{"formula": "lithium copper chloride (Li₄CuCl₅)", "sg": "P2/m", "xc": "DFT (PBEsol)", "formation energy [eV per atom]": -1.58}
{"formula": "lithium yttrium selenide (LiYSe₂)", "sg": "P6₃mc", "xc": "r2SCAN+rVV10", "formation energy [eV per atom]": -1.93}
{"formula": "Sr₂VO₃Br", "sg": "Pmmn", "xc": "r2SCAN+U+rVV10", "formation energy [eV per atom]": -2.82}
{"formula": "LuBiF6", "sg": "P21/m", "xc": "DFT (r2SCAN)", "formation energy [eV per atom]": -3.50}
{"formula": "barium copper palladium oxide (Ba₂CuPdO₄)", "sg": "C2/m", "xc": "DFT (r2SCAN)", "formation energy [eV per atom]": -1.83}
{"formula": "ZnFe₃O₂(PO₄)₂", "sg": "C2", "xc": "r2SCAN+U", "formation energy [eV per atom]": -2.08}
{"formula": "Zn(BF₄)₂", "sg": "P3̄", "xc": "r2SCAN+rVV10", "formation energy [eV per atom]": -2.95}
{"formula": "zirconium molybdenum boride (ZrMoB₂)", "sg": "Pmc2₁", "xc": "DFT (r2SCAN)", "formation energy [eV per atom]": -0.71}
{"formula": "LaAsS", "sg": "Pnma", "xc": "DFT (r2SCAN)", "formation energy [eV per atom]": -1.91}
{"formula": "scandium boride (ScB)", "sg": "Pm3̄m", "xc": "DFT (r2SCAN)", "formation energy [eV per atom]": -0.01}
{"formula": "hafnium tantalum carbide (HfTa₄C₅)", "sg": "I4/m", "xc": "DFT (PBE)", "formation energy [eV per atom]": -0.68}
{"formula": "lanthanum iodide (LaI)", "sg": "R3̄m", "xc": "DFT (r2SCAN)", "formation energy [eV per atom]": -1.19}
{"formula": "sodium chloride (NaCl)", "sg": "C2/m", "xc": "DFT (r2SCAN)", "formation energy [eV per atom]": -2.02, "lab value": "NaCl (Fm-3m): formation enthalpy -411 kJ/mol (298 K, thermochemical table)"}
{"formula": "Mn₂SbAs", "sg": "Pnma", "xc": "DFT (r2SCAN)", "formation energy [eV per atom]": -0.31}
{"formula": "Ni2CuBe3", "sg": "P6/mmm", "xc": "DFT (r2SCAN)", "formation energy [eV per atom]": -0.12}
{"formula": "Li₂RuCdSn intermetallic", "sg": "R3m", "xc": "r2SCAN+rVV10", "formation energy [eV per atom]": -0.15}
{"formula": "cobalt beryllium phosphide (Co₃Be₂P)", "sg": "P2₁2₁2₁", "xc": "DFT (r2SCAN)", "formation energy [eV per atom]": -0.28}
{"formula": "Dy2GeTe", "sg": "I41/amd", "xc": "DFT (PBE)", "formation energy [eV per atom]": -1.15}
{"formula": "MnCl₂·H₂O", "sg": "Pnma", "xc": "r2SCAN+rVV10", "formation energy [eV per atom]": -1.39, "lab value": "formation enthalpy -789.6 kJ/mol for MnH2Cl2O (298 K, quoted from the National Bureau of Standards tables)"}
{"formula": "Zr₂NF₂", "sg": "P3̄m1", "xc": "r2SCAN+rVV10", "formation energy [eV per atom]": -2.74}
{"formula": "calcium vanadium nitride (Ca₃VN₃)", "sg": "P6₃/m", "xc": "r2SCAN+rVV10", "formation energy [eV per atom]": -1.27}
{"formula": "lead titanium oxide (PbTi₂O₆)", "sg": "P3̄1m", "xc": "HSEsol", "formation energy [eV per atom]": -2.45}
{"formula": "lanthanum iridium carbide (LaIrC₂)", "sg": "P4₁", "xc": "DFT (r2SCAN)", "formation energy [eV per atom]": -0.42}
{"formula": "NiPd₃Zn intermetallic", "sg": "P4/nmm", "xc": "DFT (r2SCAN)", "formation energy [eV per atom]": -0.26}
{"formula": "LiMn₂SbO₆", "sg": "R3", "xc": "DFT (r2SCAN)", "formation energy [eV per atom]": -1.95}
{"formula": "CaCoSiO₄", "sg": "Pnma", "xc": "DFT (r2SCAN)", "formation energy [eV per atom]": -2.65}
{"formula": "lithium rhodium silicide (LiRh₂Si₂)", "sg": "I4/mmm", "xc": "DFT (PBE)", "formation energy [eV per atom]": -0.71}
{"formula": "MgAl2H8", "sg": "P1", "xc": "vdW-DF-cx", "formation energy [eV per atom]": -0.03, "lab value": "MgAl2H8 (P-3m1): formation enthalpy -96.6 kJ/mol (single crystal)"}
{"formula": "niobium oxide (NbO₂)", "sg": "I4₁/amd", "xc": "DFT (r2SCAN)", "formation energy [eV per atom]": -2.72, "lab value": "NbO2 (I41/a): formation enthalpy -796.2 kJ/mol (298 K)"}
{"formula": "Ca2Fe(CN)6", "sg": "P-31m", "xc": "r2SCAN+rVV10", "formation energy [eV per atom]": -0.43}
{"formula": "AgBiSCl₂", "sg": "Cmcm", "xc": "r2SCAN+rVV10", "formation energy [eV per atom]": -0.80}
{"formula": "Eu₂NBr", "sg": "P3̄m1", "xc": "DFT (r2SCAN)", "formation energy [eV per atom]": -1.60}